Computed values

cubic BiGaMo6 (space group Pm-3) by vdW-DF2 -> calculated Eg 0.00 eV
alpha-lithium gallate by PBE -> ρ_calc 4.930 g cm⁻³, mean nearest-neighbour (NN) spacing 2.058 Å, a-axis length 2.946 Å, c-axis length 14.61 Å, minimum distance from Ga to any other atom 2.023 Å; vs observed: a = 2.911, c = 14.47 Å (α, trigonal); LiGaO2 (orthorhombic, class 2mm, Pna21): density = 4.19 g/cm³
In3Ag5S4 (space group Cm), at 1 GPa by PBEsol -> volume per atom 24.2 Å³/atom
monoclinic ordered Sn0.5Ge2.5N4 (space group Pm), +3.6% shear deformation between [001] and [010] by PBEsol -> mean nearest-neighbour (NN) spacing 1.849 Å, minimum distance from Ge to its nearest neighbors 1.804 Å, maximum distance from Ge to its first-shell neighbors 1.894 Å
Zr5CuSn3 (space group P63/mcm) by LAK -> volume per atom 22.1 Å³/atom
tetragonal TaK3O8 (space group I-42m), biaxial ε∥ = +1.5%, (001) plane by PBEsol (remark: doubtful: two programs disagree under PBEsol) -> hole effective mass (harmonic mean over directions) 3.981 m₀
rock-salt tin selenide (space group Fm-3m) by r2SCAN -> volume per atom 27.2 Å³/atom; vs observed: volume = 27.27 Å³/atom (diffraction)
rhombohedral ordered CdS0.5Se0.5 (space group R3m) by HSE06@PBE -> calculated Eg 1.52 eV
GeSb2Te4 (GST124), freestanding sheet by HSE06@PBE (remark: doubtful) -> ionization potential 5.27 eV
hexagonal Mn2In2N3Cl3 (space group P-6m2) by RPBE (remark: doubtful: it includes the strain energy of another functional's geometry) -> E_f -0.09 eV per atom
monoclinic Pb3Ge7 (space group Cm) by optB88-vdW -> E_f 0.15 eV per atom
In3GaSe2S2 (space group P3m1) by PBE+D3(BJ) -> volume per atom 26.5 Å³/atom
monoclinic ordered Sn0.5Si0.5O2 (space group C2) by PBEsol -> E_f -2.07 eV per atom
trigonal Ga2AsBi (space group P3m1), ε_[1-100] = +2%, uniaxial by SevenNet-0 (machine-learned potential) -> volume per atom 28.4 Å³/atom
trigonal ordered In0.5Ga0.5N (space group P3m1) by PET-OMat-S (machine-learned potential) -> volume per atom 13.9 Å³/atom
cubic BiNa3Se3 (space group P213) by PBE+D3(BJ) -> calculated direct gap Eg,dir 1.930 eV
bcc iron (space group Im-3m) by r2SCAN -> net magnetization 2.62 Bohr magnetons per atom; vs observed: saturation moment per atom = 2.2 μB (bulk)
hexagonal ordered Si0.5Ge0.5O2 (space group P63mc) by PBEsol -> ρ_calc 2.359 g cm⁻³, mean nearest-neighbour (NN) spacing 1.638 Å
monoclinic NiCr2Li3O6 (space group C2/m) by PBE+U -> E_f -2.12 eV per atom
trigonal Ni4PdCo5 (space group P3m1) by r²SCAN+rVV10 -> net magnetization 1.24 Bohr magnetons per atom
trigonal Sc3YIn4N8 (space group P3m1), biaxial ε∥ = -2%, (11-20) plane by r2SCAN -> volume per atom 15.1 Å³/atom
cubic VN (vanadium nitride) (space group Fm-3m), same cell size and shape as NbN by WC -> density of states within about 0.2 eV of the Fermi energy 1.282 states/eV per atom, average Fermi velocity 2.864 10⁵ m/s, spin polarization ratio near the Fermi energy 49.99 %, maximum local spin moment 0.774 Bohr magnetons
tetragonal Hf2CaSrO6 (space group P4/mmm) by HSE06@PBE -> calculated Eg 5.62 eV
Ag2InGaTe4 (space group Ama2), +2% biaxial strain in the (001) plane by PBE -> maximum distance from Te to its first-shell neighbors 3.000 Å, lattice strain perpendicular to the (001) planes -2.733 %
hexagonal Al6Ni4HfBa (space group P6/mmm) by LDA (VWN) -> density of states within about 0.4 eV of the Fermi energy 0.586 states/eV per atom
Be4Se3S (space group P-43m) by PET-OMat-S (machine-learned potential) -> min. optical phonon freq. at Γ (imag. as negative) 142.4 cm-1
trigonal Zn2MgO3 (space group P3m1), biaxial ε∥ = +0.75%, (10-10) plane by LDA -> hole effective mass (harmonic mean over directions) 0.777 m₀
6H-silicon carbide, initial space group P63mc, form 2 by LDA (remark: doubtful: it includes the strain energy of another functional's geometry) -> energy per atom referenced to form 1 in space group P63mc 0.09 meV/atom
hexagonal ReTaS4 (space group P-6m2) by revPBE -> density of states within about 0.2 eV of the Fermi energy 0.723 states/eV per atom
eta-InCu2 by r2SCAN -> volume per atom 14.9 Å³/atom
cubic zinc sulfide by PBEsol -> arithmetic mean of the Voigt and Reuss shear moduli 35.05 GPa, polycrystalline Young's modulus (Hill) 91.69 GPa, c11 108.0 GPa, c12 65.30 GPa, c44 48.85 GPa; vs observed: shear modulus = 31.5 GPa (295 K, Voigt-Reuss-Hill average of measured elastic constants), Young's modulus = 73.8 GPa (multispectral grade, hot isostatically pressed), C11 = 104.6 GPa (single crystal, 300 K), C12 = 62.7 GPa (zinc blende), C44 = 44.3 GPa (zincblende, single crystal, 298 K)
ZrWTi2C4 (space group R-3m), -1.5% biaxial strain in the (0001) plane by PBEsol -> volume per atom 10.4 Å³/atom